Computed values

1. N5 Ti3 (space group P4/nmm): DFT (r2SCAN) compression modulus 79 GPa
2. LiGaO2 (lithium gallate) (space group I-42d), temperature: 300: DFT (r2SCAN) lattice thermal conductivity along the most conductive direction at room temperature (BTE, r2SCAN) 32.35 W/m·K, isotopically pure average lattice thermal conductivity at room temperature (r2SCAN, BTE) 25.46 W/m·K, Γ_4ph/Γ_total of heat-carrying phonons at room temperature (r2SCAN, BTE) 4.0 %, phonon mean free path at which the normalized cumulative κ_L reaches 0.5 (BTE with r2SCAN, T = 300 K) 78.1 nm, κ_L along a at room temperature (BTE, r2SCAN) 21.09 W/m·K, b-axis κ_l at room temperature obtained by solving the BTE with the r²SCAN functional 21.09 W/m·K; vs lab value: LiGaO2 (Pna21): thermal conductivity = 17 W/(m K) (single crystal, 295 K, 3-omega)
3. In4 Ra1 Se7 (space group Pmn2_1), temperature: 300: DFT (r2SCAN) lattice thermal conductivity along the most conductive direction at room temperature (BTE, r2SCAN) 0.43 W/m·K, isotopically pure average lattice thermal conductivity at room temperature (r2SCAN, BTE) 0.39 W/m·K, Γ_4ph/Γ_total of heat-carrying phonons at room temperature (r2SCAN, BTE) 20.1 %, phonon mean free path at which the normalized cumulative κ_L reaches 0.5 (BTE with r2SCAN, T = 300 K) 6.3 nm, κ_L along a at room temperature (BTE, r2SCAN) 0.31 W/m·K, b-axis κ_l at room temperature obtained by solving the BTE with the r²SCAN functional 0.42 W/m·K
4. CsAgIn2Te4 (space group P3121): hybrid DFT (HSE06) computed band-gap energy 0.94 eV
5. SrSi4O9 (space group P-6c2), (11-20) surface: DFT (r2SCAN) specific surface energy 1.59 J/m^2
6. Ca1 Li1 Mg1 P1 Te1 (space group P3m1): DFT (r2SCAN) enthalpy of formation -1.27 eV per atom
7. Al1 Ni2 O4 (space group Fd-3m): DFT (r2SCAN) volumetric mass density 5.23 g cm⁻³, energy above the convex hull of competing phases 57 meV/atom, cohesive energy 5.33 eV per atom, total DOS at the Fermi energy 0.52 per eV per atom
8. Ti2AlN (space group P63/mmc): DFT (r2SCAN) modulus of rigidity 130 GPa, elastic modulus 311 GPa; vs lab value: shear modulus = 120 GPa (211 MAX phase), Young's modulus = 285 GPa (211 MAX phase)
9. C1 N2 Na1 Ta2 (space group P-3m1), (01-12) slab: DFT (r2SCAN) WF 3.10 eV
10. SiC (space group P-3m1), carriers: holes, per-atom: 0.05: DFT (r2SCAN) r2SCAN T_c for p-type doping of 0.05 holes per atom 1.4 K, superconducting T_c from an anisotropic r2SCAN calculation at a hole concentration of 0.05 per atom 1.5 K, r2SCAN λ_ep at a hole doping of 0.05 h⁺/atom 0.36, r2SCAN ω_ln for hole doping of 0.05 per atom 57.7 meV; vs lab value: SiC (3C, F-43m): superconducting temperature = 1.4 K (heavily boron-doped bulk, effective B concentration above 1e21 cm-3, approximate)
11. Co3 Cr1 O6 (space group R3): DFT (r2SCAN) (remark: the magnetic order is undecided) magnetization M 0.30 μB per atom
12. B2 Lu1 O6 Y1 (space group R-3): r2SCAN0 ε(0) 11.1
13. NiO2 (nickel dioxide) (space group Fd-3m), (111) slab, no spin: DFT (r2SCAN) specific surface energy 2.07 J/m^2
14. olivine-type lithium zinc bromide, (010) slab: r2SCAN+rVV10 specific surface energy 0.27 J/m^2
15. La1 Na6 Sb3 (space group R-3m), (01-18) slab: DFT (r2SCAN) (remark: may be polar) specific surface energy 0.44 J/m^2
16. La2Sc2O (space group P4/mmm): DFT (r2SCAN) modulus of rigidity 45 GPa, elastic modulus 109 GPa
17. B2 Be1 C1 N4 (space group Cm): rev-vdW-DF2 volumetric mass density 2.28 g cm⁻³, energy above the convex hull of competing phases 84 meV/atom
18. Co3 Rh1 Si8 (space group Pm-3m): r2SCAN, from the optical spectrum Drude plasma frequency 5.53 eV
19. Co1 Cu3 O6 Rh2 (space group P-3m1), temperature: 300: r2SCAN+U phonon thermal conductivity in the c direction at room temperature from the BTE with r2SCAN+U force constants 47.75 W/m·K
20. PbMo3Te3 (space group Imma), (100) surface: r2SCAN+rVV10 specific surface energy 0.31 J/m^2
21. LaIr4Sn2GeSb9 (space group P1), temperature: 300, bands: hse06, carriers: electrons, doping: 19: r2SCAN's bands fitted to HSE06's (with spin-orbit coupling) HSE06+SOC band gap of the bands used 0.50 eV
22. Cu1 Fe1 Ni2 (space group P4/mmm): DFT (r2SCAN) modulus of rigidity 80 GPa, elastic modulus 211 GPa
23. As1 O3 Sc1 (space group R-3): DFT (r2SCAN) volumetric mass density 3.65 g cm⁻³, energy above the convex hull of competing phases 42 meV/atom, cohesive energy 5.58 eV per atom
24. AlB2 (aluminum diboride) (space group R-3m): DFT (r2SCAN) computed band-gap energy 0.00 eV